vdW-DF predicts that orthorhombic PtPdSi2 in Pmn2_1 has a cell volume per atom of 16.1 Å3/atom.
PET-OMAD-S+D3(BJ) (machine-learned potential) gives monoclinic InGaPSb in Cm a cell volume per atom of 25.9 Å3/atom.
PBEsol gives monoclinic TaVNbTe6 in Cm a cell volume per atom of 24.9 Å3/atom.
CHGNet 0.3.0 (machine-learned potential) predicts that orthorhombic TaNbO4 in Pmmm has a cell volume per atom of 12.2 Å3/atom.
non-SCC DFTB (tight binding) predicts that alpha-cristobalite SiO2 in P4_32_12 has a cell volume per atom of 13.5 Å3/atom. When it is measured, the volume is 14.36 Å³/atom (301 K, diffraction).
PBE predicts that rhombohedral AuInSeTe in R3m has a cell volume per atom of 32.3 Å3/atom.
PBEsol gives orthorhombic Zr2AlP in Pmn2_1 a cell volume per atom of 17.5 Å3/atom.
PBEsol predicts that rhombohedral Ga2In3As5 in R3m has a cell volume per atom of 26.0 Å3/atom.
PET-MAD-S 1.6 (machine-learned potential) gives monoclinic WTiO4 in Cm a cell volume per atom of 12.4 Å3/atom.
LDA predicts that cubic AlSb has a cell volume per atom of 28.8 Å3/atom. In the lab, AlSb (F-43m) shows a volume of 28.86 Å³/atom (diffraction).
PET-OMat-S (machine-learned potential) predicts that hexagonal Ta3NbV2N6 in P-6 has a cell volume per atom of 10.9 Å3/atom.
PET-OMAD-S (machine-learned potential) gives rhombohedral ZnGaAl in R-3m a cell volume per atom of 17.6 Å3/atom.
PBEsol gives trigonal Sn8Ge4PbSi3 in P3m1 a cell volume per atom of 28.8 Å3/atom.
MACE-MPA-0 (machine-learned potential) predicts that rhombohedral NaLiTaNbO6 in R3 has a cell volume per atom of 11.8 Å3/atom.
rigid-ion Morse (force field) predicts that SrCaTi2O6 in I-42m has a cell volume per atom of 11.7 Å3/atom.
SevenNet-l3i5 (machine-learned potential) predicts that NaTi2O4 in Fd-3m has a cell volume per atom of 11.8 Å3/atom. Measurements on NaTi2O4 (Pnma) find a volume of 10.51 Å³/atom (diffraction).
EAM (force field) predicts that orthorhombic CuAl5 in Cmmm has a cell volume per atom of 14.4 Å3/atom.
MACE-MPA-0 (machine-learned potential) gives tetragonal AlB2N3 in I-4m2 a cell volume per atom of 7.4 Å3/atom.
rev-vdW-DF2 gives rhombohedral NiIBr in R3m a cell volume per atom of 26.0 Å3/atom.
PET-OMAD-S (machine-learned potential) predicts that rhombohedral ZnSnPAs in R3m has a cell volume per atom of 23.6 Å3/atom.
PET-OMat-S+D3(BJ) (machine-learned potential) predicts that triclinic YTaBr7Cl in P1 has a cell volume per atom of 32.1 Å3/atom.
PET-OMat-S (machine-learned potential) predicts that Ru2CoSn in Fm-3m has a cell volume per atom of 14.8 Å3/atom.
PBEsol gives monoclinic Ga5AlPN5 in Cm a cell volume per atom of 12.5 Å3/atom.
r2SCAN gives tetragonal SmOCl in P4/nmm a cell volume per atom of 17.8 Å3/atom. As measured, it has a volume of 17.76 Å³/atom (diffraction).